intermetallic Zr₃Rh₂PdAl₃ [P6̄2m, no. 189] by PET-OMat-S (machine-learned potential) → volume 18 Å³ per atom
K₂In₂S₃Te [C2, no. 5] by r2SCAN (remark: without LO-TO splitting) → highest zone-center phonon 340 cm⁻¹
GeHfO4 [Amm2] by PBEsol → lowest optical phonon at the zone centre (negative if imaginary) 11.27 cm⁻¹, mean electronic relative permittivity 2.405, long-wavelength refractive index (mean over directions) 1.551
eta-AuSn₄ [Ccce, no. 68] by PBEsol → volume 25 Å³ per atom; vs lab value: AuSn4 (Aea2): volume = 24.84 Å³/atom (diffraction)